DFT results

With PBEsol, we obtain for V3Mo2 (R-3m) (uniaxial strain ε = -1.5% along [11-20]) an atomic volume of 14 Å³ per atom.
With SevenNet-l3i5 (machine-learned potential), we obtain for Mn2Ni2Au (P4/mbm) (remark: doubtful: it relaxed to a cell whose proportions differ from the given one's by over 8%) an atomic volume of 14 Å³ per atom.
Calculations on cubic TiS2 (under biaxial strain of -2% in the (110) plane) with r2SCAN-L yield an atomic volume of 19 Å³ per atom. Experiment gives unstrained TiS2 (C2/m) a volume of 39.12 Å³/atom (diffraction).
Calculations on Ta5Ni (P63/mmc) with PBEsol yield an atomic volume of 17 Å³ per atom.
With r2SCAN+SOC, we obtain for LaCoIr (Imma) (under 10 GPa) an atomic volume of 16 Å³ per atom.
Calculations on Pd6AuCu2Sn3 (Pmmm) with BEEF-vdW yield an atomic volume of 17 Å³ per atom.
Calculations on Cs2CdSnTeSe3 (P21) with HSE06 yield an atomic volume of 36 Å³ per atom.
Calculations on HfTiCr4 (Pmma) (-1.5% uniaxial strain along [100]) with r2SCAN+rVV10 yield an atomic volume of 14 Å³ per atom.